Calculations on Sb on the Mg site in MgCd2ZnO4 (P3m1) (sublattice concentration 1/4) with PBEsol yield a lattice constant a of 3.443 Å, a lattice constant c of 11.19 Å, a mean distance from the doped site to its 4 nearest neighbours of 2.105 Å and a change in volume per atom of 2.696 %. Calculations on Pd3IrCo6 (Pm) with PBEsol (remark: doubtful) yield a net magnetic moment of 1.17 μB/atom. With PBE, we obtain for As on the Ge site (next to 1 Ge and 3 Sn) in SnGeSi (P3m1) (sublattice concentration 1/8) (remark: doubtful) a density of states within about 0.4 eV of the Fermi level of 0.150 states/eV per atom. Calculations on the HfTi2C3(10-10) surface (P-3m1) (thickness t = 5.5 Å) with r2SCAN yield a work function of 4.27 eV. Measurements on Ga0.75Al0.25N (alloy) find an optical gap of 4.2 eV (film, nanostructure, 10 K, approximate absorption edge, waveguide layer in GaN quantum dot heterostructure, photoluminescence excitation). Calculations on the ordered Ga0.75Al0.25N(11-20) surface (P3m1) (thickness t = 7.9 Å) with PBE0@PBE yield a theoretical band gap of 3.93 eV. With PBE, we obtain for the ZrSiC2(10-10) surface (P63mc) (thickness t = 11.7 Å) (remark: doubtful: the cells may differ in a second way, such as a distortion that only some of them made, so their differences needn't come from the stated change) a mean distance to the nearest neighbour of 1.943 Å, a distance between the film's outermost nuclei of 10.04 Å and a shortest distance between two atoms of 1.784 Å. Calculations on a neutral Hf vacancy defect in hexagonal hafnium diboride (24 atoms/cell) with PBEsol yield a density of states within about 0.4 eV of the Fermi level of 0.160 states/eV per atom. Calculations on Te5Se (C2) with LDA yield an energy of mixing from Se and Te in the P3121 structure of 5.056 meV/atom. With CHGNet 0.3.0 (machine-learned potential), we obtain for the CaGa(100) surface (Cmcm) (thickness t = 7.9 Å) a surface energy of 0.53 J/m2. Measurements on InSe (P63/mmc) find a band gap of 1.34 eV (as the energy of the lowest free exciton, at 17 K, by optical absorption, on a single crystal). With HSE06@PBE, we obtain for a sheet of β-InSe (P63/mmc) (1 layer) a theoretical band gap of 2.32 eV. With SCAN, we obtain for Zr6CN5 (C2/m) (remark: doubtful: it includes the strain energy of another functional's geometry) a formation energy of -1.87 eV/atom. Calculations on the InAlO3(10-10) surface (P63/mmc) (thickness t = 8.5 Å) with PBE0@PBE yield a theoretical smallest direct gap of 3.854 eV. Calculations on a neutral S vacancy defect in Pt3S2Se4 (C2/m) (27-atom supercell, referenced to the pure elements) with PBEsol yield a formation energy of 1.94 eV. Calculations on the (010) surface of InAl2GaAs3Sb (Cm) (8.3 Å film) with PBE0@PBE yield a theoretical band gap of 2.31 eV. Calculations on a sheet of NbOBrI (C2) (2 layers) with HSE06 yield a theoretical smallest direct gap of 1.826 eV. Calculations on a neutral Cl vacancy defect (next to 8 Cl, 2 Lu and 1 Y) in YLuCl6 (P-6) (24-atom supercell, referenced to the pure elements) with PBEsol (remark: doubtful: it relaxed to a cell whose proportions differ from the given one's by over 8%) yield a formation energy of 3.88 eV.